DFT results

Experimentally, SnO2 (P42/mnm) has a volume of 11.92 Å³/atom (diffraction). GGA-PBEsol gives tin dioxide (SnO₂) (P3₁21, #152) a volume of 16 Å³ per atom.
LDA predicts that In₂NSb (P4̄m2, #115) (remark: doubtful: it includes the strain energy of another functional's geometry) has an energy of formation of 0.2 eV per atom.
GGA-PBE predicts that ordered CsPbCl₁.₅Br₁.₅ (P4̄m2, #115) (under biaxial strain of +3% in the (001) plane, other dimensions fixed) (remark: doubtful) has an energy relative to the unstrained cell of 10.03 meV/atom.
GGA-PBEsol predicts that a sheet of CdPSe3 (+2% biaxial strain in its plane) has an energy relative to the unstrained cell of 5.582 meV/atom and a mean in-plane stress, positive in tension of 1.270 N/m.
HSEsol gives ordered Hf₀.₅Zr₀.₂₅Ti₀.₂₅O₂ (P4̄2m, #111) (+1.2% equibiaxial strain in (001)) a computed band gap of 5.0 eV.
GGA-PBEsol predicts that B-niobium(V) oxide has a hole mass (harmonic mean over directions) of 4.088 m_e.
Experimentally, YbS (Fm-3m) has a volume of 22.87 Å³/atom (diffraction). r²SCAN gives rock salt ytterbium monosulfide a volume of 21 Å³ per atom.
When CsBr (Pm-3m) is measured, the band gap is 7.3 eV. PBE0 gives B1 cesium bromide a computed smallest direct gap of 6.220 eV.
When unstrained CdCr2Se4 (spinel, Fd-3m) is measured, the band gap is 1.32 eV. WC gives spinel cadmium chromium selenide (ε_[111] = -2%, uniaxial) a computed band gap of 0.4 eV.
Experimentally, BN (cubic (fcc), F-43m) at ambient pressure has a = 3.615 Å. Experimentally, BN (cubic, F-43m) at ambient pressure has a density of 3.4 g/cm³. GGA-PBE gives c-boron nitride (pressurized to 3 GPa) a lattice constant a of 3.616 Å, a density of 3.486 g/cm³, a mean distance to the nearest neighbour of 1.566 Å, a shortest distance from N to its first shell of neighbours of 1.566 Å, a longest distance from N to its first shell of neighbours of 1.566 Å and a change in volume of -0.790 %.
When AlPO4 (P3121) is measured, the formation enthalpy is -1733 kJ/mol (hexagonal, 298 K). GGA-PBE gives berlinite AlPO4 (P3121) an energy of formation of -2.6 eV per atom.
Experiment gives NaInSe2 (R-3m) a volume of 23.79 Å³/atom (diffraction). GGA-PBE gives NaInSe2 (R-3m) a volume of 25 Å³ per atom.
PBE+U gives Ca₅Mn₄O₁₂ (P6̄2m, #189) a computed gap between filled and empty bands at the mesh's k-points, which can be wider than the band gap (0 if under 0.1 eV) of 0.40 eV.
Measurements on CsO3Cl (R3m) find a volume of 19.67 Å³/atom (298 K, diffraction). PET-OMat-S (machine-learned potential) predicts that CsO₃Cl (Pnma, #62) has a volume of 24 Å³ per atom.
SevenNet-l3i5 (machine-learned potential) predicts that TlCuAl2O4 (P-6m2) (remark: without LO-TO splitting) has a top optical phonon of 758 cm⁻¹.
PBE+D3(BJ) gives In₂BiF (P4/nmm, #129) (-0.8% equibiaxial strain in (001)) (remark: doubtful) a lattice constant c of 12.34 Å and a strain normal to the (001) plane of 0.487 %.
LDA gives Pb₂SnTi₃O₉ (P4/mmm, #123) a computed band gap of 1.3 eV.
rev-vdW-DF2 gives GaAl5P3As3 (P3m1) a volume of 22 Å³ per atom.
PBE+U gives Eu₂Cu₃P₂As₂ (Ibam, #72) a net moment of 1.5 μB per atom.
PW91 predicts that fcc Ir (Fm-3m) has a density of states within about 0.2 eV of the Fermi level of 0.905 states/eV per atom and a mean Fermi velocity of 7.971 10⁵ m/s.
GGA-PBE predicts that ordered Sn₀.₅Si₀.₅O₂ (P3̄m1, #164) has a density of 2.599 g/cm³, a mean distance to the nearest neighbour of 1.744 Å and a lattice constant a of 5.601 Å.
MACE-MPA-0 (machine-learned potential) gives LiAgB₂C₂ (P3̄m1, #164) an elastic constant C11 of 410.1 GPa, an elastic constant C12 of 117.5 GPa, an elastic constant C13 of 21.85 GPa, an elastic constant C33 of 64.62 GPa and an elastic constant C44 of -13.18 GPa.
HSE06@PBE gives sodium arsenide (Na₃As) (Fm3̄m, #225) a computed band gap of 0.8 eV.
Stillinger-Weber (force field) gives ordered Zn₀.₅Hg₀.₅S (P4̄m2, #115) a shear modulus (Hill average) of 21.81 GPa, a Young's modulus (Hill average) of 59.82 GPa, an elastic constant C11 of 124.0 GPa, an elastic constant C12 of 52.24 GPa, an elastic constant C13 of 61.60 GPa and an elastic constant C33 of 99.50 GPa.